DFT results

La2MoN3 (space group Immm) by r2SCAN => average volume per atom 16 Å³/atom
Ge2 Mn2 Pr1 (space group I4/mmm), V_Mn[0], Mn-rich growth conditions by r2SCAN => energy of formation 1.3 eV
Al1 In1 P2 (space group P-4m2) by r2SCAN => density ρ 3.69 g/cm3, E_compound − E_competing phases 14 meV per atom, cohesive energy 3.74 eV per atom
PbTiTeO6 (space group P-31c) by r2SCAN => K0 105 GPa
LiMgVO4 (space group Cmcm) by r2SCAN+U, scaled to measurement (remark: relaxed in a mixed state, so perhaps too high) => Mn²⁺ emission energy (r2SCAN+U) 1.84 eV
La4SnTe3 (space group I4/mmm), (100) surface by r2SCAN+rVV10 => workfunction 3.0 eV
Ca1 Cu3 Ni2 (space group P6/mmm) by r2SCAN => magnetic moment per atom 0.0 Bohr magnetons per atom
Nb7Si8PO32 (space group Fmm2) by r2SCAN => average volume per atom 11 Å³/atom
Cu1 K1 Te2 (space group P21/c) by r2SCAN => density ρ 4.48 g/cm3, E_compound − E_competing phases 59 meV per atom, cohesive energy 2.85 eV per atom
B1 Ga1 Ta4 (0 0 1) (space group P4/mcc) by r2SCAN => specific surface energy 2.9 J/m^2
Hf2WO6 (space group C2/m) by r2SCAN+U+rVV10 => K0 217 GPa
C15 ThIr2 by r2SCAN => average volume per atom 19 Å³/atom; vs experiment: volume 18.73 Å³/atom (diffraction)
ZnTiTa2O8 (space group P2), (111) surface by r2SCAN => specific surface energy 1.2 J/m^2
Gd1 Ni1 Si2 (1 3 1) (space group Cmcm) by r2SCAN => molecular H2O adsorption energy (DFT, r2SCAN) -0.87 eV
Al2 Cu1 Nb1 (space group P4/mmm) by r2SCAN => K0 148 GPa
S5 Sc6 (1 3 1) (space group C2/m) by r2SCAN => specific surface energy 0.7 J/m^2
Cu2Al2Se3S (space group C2) by r2SCAN => density ρ 4.50 g/cm3, E_compound − E_competing phases 4 meV per atom, cohesive energy 3.99 eV per atom
Bi2SnSe4 (space group R-3m), (0001) surface by r2SCAN => specific surface energy 0.0 J/m^2
Si3As4 (space group P-43m), no spin by r2SCAN => calculated band gap Eg 0.7 eV
Cu1 K1 S3 Zr1 (space group Cmcm) by DD-r2SCANH with spin-orbit coupling => calculated band gap Eg 1.7 eV; vs experiment: band gap 1.4 eV (powder, diffuse reflectance)
Ge3 Li1 Sb1 Te5 (space group P1) by the study of doping limits (r2SCAN, against HSE06's band edges) => p-type doping limit above the VBM 0.08 eV, n-type Fermi-level limit below EC 0.47 eV
AgSn2Sb3 (space group Cc), (010) surface by r2SCAN+rVV10 => specific surface energy 0.6 J/m^2
Co1 Ge1 Zr1 (1 0 1) (space group Pnma) by r2SCAN (remark: on (101), O next to Zr, H to Ge and Zr) => r²SCAN barrier height ΔE‡ for dissociating adsorbed H2O 0.55 eV, dissociative chemisorption energy of H2O with fragments on neighbouring sites at the r²SCAN level -1.45 eV, r2SCAN transition-state energy for H2O dissociation -0.42 eV
Sr24Hf5ZrO36 (space group P-3) by r2SCAN0 => calculated band gap Eg 6.4 eV